{"compound": "Ag3SbS3", "space_group": "P21/c", "method": "r²SCAN+rVV10", "ΔEf [eV atom⁻¹]": -0.21, "measured": "Ag3SbS3 (R3c): formation enthalpy = -141 kJ/mol (at 298 K, by electromotive force measurements)"}
{"compound": "CdMg15C8", "space_group": "F-43m", "method": "r²SCANh", "ΔEf [eV atom⁻¹]": 0.21}
{"compound": "ZnAl4As4Se", "space_group": "R3m", "method": "r2SCAN", "ΔEf [eV atom⁻¹]": -0.67}
{"compound": "Li18Ta18CO36", "space_group": "P-6m2", "system": "no spin", "method": "r2SCAN", "ΔEf [eV atom⁻¹]": -2.42}
{"compound": "Ni32B23As", "space_group": "Pm", "system": "no spin", "method": "r2SCAN", "ΔEf [eV atom⁻¹]": -0.26}
{"compound": "TbPo", "space_group": "Fm-3m", "method": "r²SCAN+rVV10", "ΔEf [eV atom⁻¹]": -1.16}
{"compound": "MoTaN", "space_group": "P4/nmm", "method": "revTPSS", "ΔEf [eV atom⁻¹]": -0.83}
{"compound": "ZrCu3Se3", "space_group": "P-1", "method": "r²SCAN+rVV10", "ΔEf [eV atom⁻¹]": -0.59}
{"compound": "Zn8Mg8Si16SbAs31", "space_group": "P1", "method": "r²SCANh", "ΔEf [eV atom⁻¹]": -0.34}
{"compound": "CoNi6Al", "space_group": "P4/mmm", "method": "r2SCAN", "ΔEf [eV atom⁻¹]": -0.20}
{"compound": "AlIn7P8", "space_group": "F-43m", "method": "r²SCAN+rVV10", "ΔEf [eV atom⁻¹]": -0.39}
{"compound": "Zn2Au3Y", "space_group": "P63/mmc", "method": "r2SCAN", "ΔEf [eV atom⁻¹]": -0.57}
{"compound": "MoCu7Y24O48", "space_group": "P1", "method": "r²SCAN+U", "ΔEf [eV atom⁻¹]": -3.16}
{"compound": "Zn2Au10Ca", "space_group": "Fmmm", "method": "r2SCAN", "ΔEf [eV atom⁻¹]": -0.27}
{"compound": "Ba24Cr7WO48", "space_group": "Cm", "method": "r2SCAN", "ΔEf [eV atom⁻¹]": -2.66}
{"compound": "Nb5TiC5", "space_group": "C2/m", "method": "r2SCAN", "ΔEf [eV atom⁻¹]": -0.72}